Pt<sub>4</sub>Zr<sub>3</sub>Sb<sub>4</sub> (I-42m), neutral antimony vacancy (V<sub>Sb</sub>) (8-fold site), 33-atom cell, from the pure elements by MS-B86bl (remark: doubtful: it includes the strain energy of another functional's geometry) → formation energy 4.78 eV
r-BN, neutral hydrogen in an interstitial position (H<sub>i</sub>), 50-atom cell by DD-r2SCANH → computed widest gap near the Fermi level 4.304 eV, computed gap between filled and empty levels 1.498 eV, net spin moment of the cell 1 μB, largest spin moment on one atom 0.050 μB [measured: undoped BN (3-layer polytype, R3m): optical gap = 5.95 eV (8 K, micro-photoluminescence)]